Computed values

- Cs$_2$NiRhS$_4$ (cesium nickel rhodium sulfide) (P2/m), periodic 3/3 multilayer: PET-OMat-S (machine-learned potential) cell volume per atom 23 Å3/atom
- VCoSiGe (Pmm2), periodic 1/1 multilayer: r²SCAN cell volume per atom 13 Å3/atom
- rutile-type calcium chloride: WC cell volume per atom 28 Å3/atom [experimental value: CaCl2 (Pnnm): volume 28.09 Å³/atom (diffraction)]
- La$_2$PdPtGa$_2$N$_2$ (P-4m2), periodic 1/1 multilayer: r²SCAN cell volume per atom 18 Å3/atom
- ordered Zr$_{0.5}$Ti$_{0.5}$Cl$_2$Br$_2$ (P2), periodic 1/1 multilayer: PET-MAD-S 1.6+D3(BJ) (machine-learned potential) cell volume per atom 29 Å3/atom
- Mg$_2$RuCu intermetallic (P4/mmm): HSE12s cell volume per atom 15 Å3/atom
- ZrPdPtSiGe (C222), periodic 2/2 multilayer: r²SCAN cell volume per atom 17 Å3/atom
- Hf$_2$Zr$_2$CN$_2$ (P2), periodic 2/2 multilayer: PBEsol cell volume per atom 14 Å3/atom
- SnPbMg$_2$Se$_2$Te$_2$ (P3m1), periodic 1/1 multilayer: PBEsol cell volume per atom 31 Å3/atom
- Mg$_4$Ag$_6$InHg intermetallic (P2/m), periodic 1/1 multilayer: PBEsol cell volume per atom 18 Å3/atom
- Ti6HfAl (P-3m1), 2 + 2 superlattice: PET-OMAD-S (machine-learned potential) cell volume per atom 17 Å3/atom
- Ga2BiAs (P-4m2): r²SCAN cell volume per atom 27 Å3/atom
- HfTiZnN (P2/m), 1 + 1 superlattice: PET-OMAD-S (machine-learned potential) cell volume per atom 14 Å3/atom
- LaScAl$_2$O$_6$ (lanthanum scandium aluminum oxide) (P4/mmm), periodic 2/2 multilayer: r²SCAN cell volume per atom 10 Å3/atom
- La$_2$Ir$_3$NiAs$_4$ (lanthanum iridium nickel arsenide) (P-4m2): r²SCAN cell volume per atom 19 Å3/atom
- MnRuP$_4$ (manganese ruthenium phosphide) (P2/m): PBEsol cell volume per atom 14 Å3/atom
- GeGaBiSe (P3m1): MACE-MPA-0+D3(BJ) (machine-learned potential) cell volume per atom 28 Å3/atom
- LaAgO$_2$ (lanthanum silver oxide) (P2/c): SevenNet-0+D3(BJ) (machine-learned potential) cell volume per atom 18 Å3/atom
- ZrNiCuAl intermetallic (P-3m1): HSE06 cell volume per atom 15 Å3/atom
- MgCoPtIn intermetallic (P4/mmm), periodic 2/2 multilayer: PBEsol cell volume per atom 15 Å3/atom
- ordered Hf$_{0.5}$Ti$_{0.5}$PdNiAl (P-4m2), periodic 1/1 multilayer: PBEsol cell volume per atom 14 Å3/atom
- BaNiPdGa (P21/m), 2 + 2 superlattice: r²SCAN cell volume per atom 22 Å3/atom
- TiCu3 (Pmmn): r²SCAN cell volume per atom 13 Å3/atom
- Ga$_6$N$_3$P$_2$As (Pm): SevenNet-0 (machine-learned potential) cell volume per atom 17 Å3/atom